Calculated properties

Q: What does SevenNet-l3i5 (machine-learned potential) give for rutile VO2 (P42/mnm)?
A: The cell volume per atom is 10.3 Å³/atom.
As measured, VO2 (P42/mnm) has a volume of 9.77 Å³/atom (diffraction).

Task: estimate the r2SCAN meta-GGA result for Ca3PtCu (P21/m).
Answer: cell volume per atom 25.3 Å³/atom

Task: estimate the DFT (PBEsol) result for La (I4/mmm).
Answer: cell volume per atom 34.0 Å³/atom
In experiments on La (Fm-3m), the volume is 37.30 Å³/atom (diffraction).

Task: estimate the rev-vdW-DF2 result for orthorhombic MoF6 (-0.75% [001] uniaxial strain).
Answer: cell volume per atom 14.5 Å³/atom
Experimentally, unstrained MoF6 (Pnma) has a volume of 14.21 Å³/atom (diffraction).

Task: estimate the r2SCAN meta-GGA result for Ba6SnO8 (Fm-3m) ((001) plane strained biaxially by -3%).
Answer: cell volume per atom 20.1 Å³/atom

Q: What does r2SCAN meta-GGA give for TaCu6Ni2 (C2/m)?
A: The cell volume per atom is 12.0 Å³/atom.

Task: estimate the rVV10 result for Pt3TaTeSe7 (Pm).
Answer: cell volume per atom 23.5 Å³/atom

Task: estimate the DFT (PBEsol) result for Ru2Co7Ni (P3m1) (at 20 GPa).
Answer: cell volume per atom 10.3 Å³/atom

Task: estimate the r2SCAN meta-GGA result for Gd2S2Te (P-3m1).
Answer: cell volume per atom 27.2 Å³/atom

Q: What does r2SCAN meta-GGA give for Ga2B3N5 (Cm) (+1.5% biaxial strain in the (010) plane)?
A: The cell volume per atom is 8.1 Å³/atom.

Q: What does PET-OMAD-S (machine-learned potential) give for Zr6FeGaSn (P-6) ((0001) plane strained biaxially by -1%)?
A: The cell volume per atom is 19.8 Å³/atom.

Q: What does r2SCAN meta-GGA give for Zr2W3TiC6 (P4mm)?
A: The cell volume per atom is 11.2 Å³/atom.

Q: What does DFT (PBEsol) give for FeGaO4 (I41md) ((001) plane strained biaxially by -0.8%)?
A: The cell volume per atom is 9.3 Å³/atom.

Q: What does r2SCAN+D3(BJ) give for AsPTe3 (C2/m)?
A: The cell volume per atom is 27.1 Å³/atom.

Q: What does HSE12s give for LuPt3Ge (P4mm)?
A: The cell volume per atom is 18.4 Å³/atom.

Task: estimate the r2SCAN meta-GGA result for Na2Bi2O2SSe (Cmm2) (Cmm2 order).
Answer: cell volume per atom 19.2 Å³/atom

Task: estimate the DFT (PBEsol) result for PbHfO3 (I4/mcm).
Answer: cell volume per atom 13.7 Å³/atom
When PbHfO3 (Pbam) is measured, the volume is 14.12 Å³/atom (diffraction).

Task: estimate the DFT (PBEsol) result for MoPd4 (I4/m) (+3% biaxial strain in the (001) plane).
Answer: cell volume per atom 14.8 Å³/atom

Q: What does HISS give for Ni7Pd9 (I4/mmm) (remark: doubtful: it relaxed to a cell whose proportions differ from the given one's by over 8%)?
A: The cell volume per atom is 14.0 Å³/atom.

Task: estimate the DFT (PBEsol) result for Sb4MnSe8 (R-3m) ((0001) plane strained biaxially by +0.8%).
Answer: cell volume per atom 25.1 Å³/atom

Q: What does MACE-MPA-0 (machine-learned potential) give for RhPdNi2Ge2 (P4mm)?
A: The cell volume per atom is 13.6 Å³/atom.

Task: estimate the PET-OMat-S (machine-learned potential) result for Heusler FeCo2Ga.
Answer: cell volume per atom 11.7 Å³/atom
As measured, it has a volume of 11.80 Å³/atom (diffraction).

Q: What does MACE-MPA-0 (machine-learned potential) give for RbNaZn3O4 (Cm)?
A: The cell volume per atom is 14.5 Å³/atom.

Task: estimate the PET-MAD-S 1.6 (machine-learned potential) result for Au3AlSbBi (P21/m) (remark: doubtful: it relaxed to a cell whose proportions differ from the given one's by over 8%).
Answer: cell volume per atom 22.9 Å³/atom

Task: estimate the PET-OMat-S (machine-learned potential) result for La3Ni2Ge2 (Immm).
Answer: cell volume per atom 23.8 Å³/atom

Task: estimate the PET-OMAD-S (machine-learned potential) result for ordered Co3Si0.5Ge1.5 (Cm).
Answer: cell volume per atom 12.1 Å³/atom

Q: What does r2SCAN+D3(BJ) give for SnIBr2 (C2/m) ((001) plane strained biaxially by -3%)?
A: The cell volume per atom is 40.8 Å³/atom.

Task: estimate the BLYP result for Pb2HfO4 (I4/mmm).
Answer: cell volume per atom 16.5 Å³/atom

Q: What does r2SCAN+D3(BJ) give for ordered Hf0.75Ti0.25Se2 (R-3m) (at 3 GPa)?
A: The cell volume per atom is 23.2 Å³/atom.

Task: estimate the DFT (PBEsol) result for CaYLi2Sn2 (P-3m1).
Answer: cell volume per atom 23.5 Å³/atom

Q: What does DFT (PBEsol) give for Fe3CuSi4 (R3)?
A: The cell volume per atom is 11.0 Å³/atom.

Task: estimate the HSE06+D3 result for CO2 (P42/mnm) (at 1.5 GPa).
Answer: cell volume per atom 13.2 Å³/atom
Experiment gives CO2 (Pa-3) at ambient pressure a volume of 14.82 Å³/atom (150 K, diffraction).